Calculated properties

β-Nb2C [P-31m] by MS1 -> density of states within about 0.2 eV of the Fermi energy 0.430 states/eV per atom, ΔE (vs. P-3m1 phase) -3.22 meV per atom
Hf2VMo2 [R-3m], +1.2% uniaxial strain along [11-20] by r²SCAN -> average volume per atom 17.4 Å³ per atom
Pb7Si [R3m] by HSE06 -> density of states within about 0.2 eV of the Fermi energy 0.225 states/eV per atom
La2YCd [P4/mmm] by HSE06 -> average vF 2.791 10⁵ m/s, G_VRH 23.85 GPa, E_VRH 58.65 GPa, elastic stiffness constant C11 67.17 GPa, elastic stiffness constant C12 12.79 GPa, elastic stiffness constant C13 26.12 GPa
Sc3Y2N5 [I4/mmm] by PET-OMAD-S (machine-learned potential) -> lowest zone-centre optic mode frequency (negative when imaginary) 119.2 cm-1
ordered PtGeTe0.5S0.5 [P2_1], P = 10 GPa by HSE06 -> theoretical direct gap Eg,dir 1.246 eV
MgCdSSe [P3m1], at 3 GPa by AM05 -> average volume per atom 24.6 Å³ per atom
Fe5Al3 [Im-3m] by EAM (force field) (remark: without LO-TO splitting) -> highest Γ-point phonon frequency 361 cm-1
NaKTe [P-62m] by PBEsol -> enthalpy of formation -0.83 eV/atom
CrSnO2 [P6_3/mmc], +1.5% (11-20) biaxial strain, out-of-plane dimension fixed by PET-OMat-S (machine-learned potential) (remark: without LO-TO splitting) -> highest Γ-point phonon frequency 541 cm-1
Y6In2GaP3 [C2/m], +1% isotropic strain within the (010) plane by PET-OMat-S (machine-learned potential) -> lowest zone-centre optic mode frequency (negative when imaginary) 46.12 cm-1
γ′-Co4N, +1.6% isotropic strain within the (001) plane by SevenNet-l3i5 (machine-learned potential) -> average volume per atom 10.5 Å³ per atom
orthorhombic beta-LiAlO2 by AM05 -> theoretical direct gap Eg,dir 5.064 eV
TiTaGaC [P-3m1], +3% (0001) biaxial strain, out-of-plane dimension fixed by HSE06 (remark: without LO-TO splitting) -> highest Γ-point phonon frequency 662 cm-1
Li3TaSSe3 [R3m] by MACE-MPA-0+D3(BJ) (machine-learned potential) -> average volume per atom 28.4 Å³ per atom
VInAsF6 [P3] by PBEsol -> lowest zone-centre optic mode frequency (negative when imaginary) 77.74 cm-1
Si2S3O [C2] by PBEsol -> average volume per atom 20.2 Å³ per atom
Cu2Al2Te3Se [C2] by PBEsol -> enthalpy of formation -0.36 eV/atom
Cs2PbBrI3 [Immm], -0.8% isotropic strain within the (001) plane by r²SCAN -> largest Br–ligand distance in the first coordination shell 2.943 Å, strain perpendicular to the (001) plane 0.343 %
zinc-blende CdS [F-43m], +2.4% uniaxial strain along [111], other dimensions held by LDA (remark: doubtful) -> average ε∞ 6.702, directionally averaged long-wavelength refractive index 2.589 [expt.: unstrained CdS (hawleyite, F-43m): refractive index = 2.5 (at 589 nm); unstrained CdS (zincblende, F-43m): electronic permittivity = 5.27]
TaW2S4 [C2/m] by HSE06 -> lowest zone-centre optic mode frequency (negative when imaginary) 123.6 cm-1
LaCuSi [P6_3/mmc] by PBEsol+U -> average volume per atom 20.7 Å³ per atom [expt.: volume = 21.41 Å³/atom (diffraction)]
Co4NiPtGa6 [I4/mmm] by PET-OMat-S (machine-learned potential) -> lowest zone-centre optic mode frequency (negative when imaginary) 38.07 cm-1
SrTi2C2 [I4/mmm] by HISS -> average volume per atom 16.5 Å³ per atom
ordered Rb0.25K0.5Na0.25Br [P2/m], +3% isotropic strain within the (001) plane by PBEsol -> theoretical band gap Eg 3.93 eV
TiNb2Mn3 [P4/mmm], -1% uniaxial strain along [100] by PBEsol (remark: without LO-TO splitting) -> highest Γ-point phonon frequency 329 cm-1
NbRu3 [I4/mmm], constrained to the NbAl3 lattice by optB88-vdW -> density of states within about 0.2 eV of the Fermi energy 1.335 states/eV per atom, average vF 3.674 10⁵ m/s
AlB2-type YSi2 by r²SCAN -> a-axis lattice constant 4.081 Å, c 3.981 Å, mass per unit volume 4.195 g/cm3, nearest-neighbor distance averaged over all atoms 2.599 Å, distance from silicon to the closest atom in its first coordination shell 2.356 Å, largest Si–ligand distance in the first coordination shell 2.356 Å [expt.: a = 3.83, c = 4.14 Å (diffraction), density = 4.265 g/cm³ (hexagonal, X-ray)]
ordered Sc0.25In0.25Al0.5N [R-3m], -3.6% (0001) biaxial strain, out-of-plane dimension fixed by B3LYP -> theoretical direct gap Eg,dir 3.818 eV
ZnCrF6 [R-3], -2.4% uniaxial strain along [0001] by HSE06 -> maximum site-projected spin moment 1.733 μ_B, elastic strain energy 1.450 meV per atom, σ (uniaxial, tension positive) -1.461 GPa
LiAgZnGeTe4 [I-4] by PBEsol -> average volume per atom 29.1 Å³ per atom
ordered AlP0.25As0.75 [P-4m2] by r²SCAN+D4 -> theoretical band gap Eg 1.68 eV